Computed values

1. NbNi4 (Imma): DFT (PBEsol) D(E) averaged from about 0.2 eV below to about 0.2 eV above EF 0.535 states/eV per atom
2. Na2MnGeO4 (Pc, No. 7): DFT (r2SCAN) max. atomic spin moment ms 4.177 μB
3. Y3AsS2 (P-3m1, No. 164), (10-10) surface, 3.4 Å thick film: r2SCAN+rVV10 calculated bandgap energy 0.00 eV
4. RuIr (P-6m2, No. 187), (11-20) surface, 6.8 Å thick film: DFT (PBEsol) γ_surf 3.68 J m-2
5. silver tetraiodomercurate (Ag2HgI4) (I-42m, No. 121), (101) surface, 17.0 Å thick film: hybrid DFT (HSE06) calculated lowest direct bandgap 2.561 eV; vs measured: Ag2HgI4 (I-4): band gap = 2.45 eV (nanostructure, diffuse reflectance)
6. CaCo2Si2 (I4/mmm, No. 139), (100) surface, 5.8 Å thick film: DFT (PBEsol) WF 4.16 eV
7. NbW2S3Se3 (P3m1, No. 156), neutral missing S atom (site 3 of 3), 36-atom host supercell, chemical potentials taken from the elemental phases: rVV10 defect formation energy 3.61 eV
8. Mg3La3PdIn2, thin (10-10)-oriented layer, roughly 13 angstroms thick, using the ordered phase's crystallographic axes: DFT (PBEsol) calculated bandgap energy 0.00 eV